At the revPBE level, Zn₂PI (P-6m2) shows a volume per atom of 22.6 A^3/atom.

According to DFT-PBE, PtCoB2 (I-4m2) has a volume per atom of 9.4 A^3/atom.

According to GFN1-xTB (tight binding), Ge9Si7 (Pm) (-1.2% biaxial strain in the (100) plane) has a volume per atom of 22.9 A^3/atom.

At the GFN1-xTB (tight binding) level, ordered InP₀.₅As₀.₅ (P3m1) shows a volume per atom of 27.2 A^3/atom.

According to DFT-PBE, ordered LiTa₀.₅Nb₀.₅O₃ (R-3) has a volume per atom of 10.8 A^3/atom.

Measurements on unstrained SrRuO3 (Pnma) find a volume of 12.08 Å³/atom (diffraction). At the DFT-PBEsol level, SrRuO₃ (I4/mcm) (+0.5% biaxial strain in the (001) plane) shows a volume per atom of 11.9 A^3/atom.

At the DFT-PBE level, ordered In₀.₅Ga₀.₅Sb₀.₇₅P₀.₂₅ (R3m) (+1.5% uniaxial strain along [11-20]) shows a volume per atom of 30.9 A^3/atom.

At the DFT-PBEsol level, AgCoAl (I4mm) (+1.5% biaxial strain in the (001) plane) shows a volume per atom of 13.5 A^3/atom.

Experiment gives unstrained Cu2ZnSnS4 (I-4) a volume of 20.02 Å³/atom (293 K, diffraction). According to CHGNet 0.3.0 (machine-learned potential), Cu2ZnSnS4 (I-4) (-1% biaxial strain in the (001) plane) has a volume per atom of 20.3 A^3/atom.

At the EAM (force field) level, ordered W₀.₂₅Mo₀.₇₅ (P2/m) shows a volume per atom of 15.8 A^3/atom.

At the MACE-MPA-0 (machine-learned potential) level, CoRu₃Ge₂Si₂ (Pm) shows a volume per atom of 14.0 A^3/atom.

According to DFT (LDA), ZrSnO₄ (P-3m1) has a volume per atom of 13.1 A^3/atom.

According to PBE+D3(BJ), ordered HfS₀.₅SeTe₀.₅ (P3m1) (P3m1 order with 40% unlike pairs) has a volume per atom of 24.5 A^3/atom.

At the DFT-PBEsol level, In₂Ga₃AlN₆ (P3m1) shows a volume per atom of 12.5 A^3/atom.

At the DFT-PBEsol level, Mn₃WP₂As₂ (Pm) (+1.2% biaxial strain in the (001) plane) shows a volume per atom of 13.6 A^3/atom.

According to DFT-PBE, MoVP₂ (Imm2) has a volume per atom of 14.0 A^3/atom.

In experiments on HfO2 (P21/c) at ambient pressure, the volume is 11.53 Å³/atom (diffraction). According to PET-OMAD-S+D3(BJ) (machine-learned potential), HfO₂ (P4₂/nmc) (at 12 GPa) has a volume per atom of 10.1 A^3/atom.

According to DFT-r2SCAN, InBPSb (R3m) (at 3 GPa) has a volume per atom of 21.1 A^3/atom.

At the DFT-PBE level, ordered TlGaSe₀.₅Te₁.₅ (Pma2) shows a volume per atom of 31.3 A^3/atom.

According to DFT-PBEsol, HfTi₂MoO₈ (Cmmm) has a volume per atom of 11.1 A^3/atom.

At the DFT (LDA) level, Sn₅MgS₆ (P4mm) shows a volume per atom of 23.4 A^3/atom.

According to DFT (LDA), Sn4C3Ge (P3m1) (+0.75% biaxial strain in the (11-20) plane) has a volume per atom of 17.9 A^3/atom.

According to DFT-PBEsol, AlVSe₄ (I-4) (-1.2% biaxial strain in the (001) plane) has a volume per atom of 24.8 A^3/atom.

According to DFT-PBE, Ga₂NAs (R3m) has a volume per atom of 17.8 A^3/atom.